Simulation summary

compound	symmetry	case	theory	cell volume per atom [Å³ per atom]	experiment
In2GaTe2Se	Immm	at 2 GPa	PET-OMat-S (machine-learned potential)	26.7	-
V3In2N	P4132	-	PET-OMat-S (machine-learned potential)	14.2	-
tetragonal In1 Na1 O1	P4/mmm, No. 123	biaxially strained by +1% in the (001) plane	PET-OMAD-S (machine-learned potential)	17.0	-
tetragonal Ag1 Ga1 Hf2 O6	P4/mmm, No. 123	-	PBEsol	13.0	-
trigonal Pt1 Rb2 Si2	P-3m1, No. 164	-	LAK	41.0	-
TiTaSi4	Pm	-	PET-OMat-S (machine-learned potential)	14.7	-
orthorhombic Al2 As4 B1 Ga1	Pmm2, No. 25	-	PBEsol	20.4	-
wurtzite AlN	P63mc	-	PBE	10.7	volume = 10.43 Å³/atom (diffraction)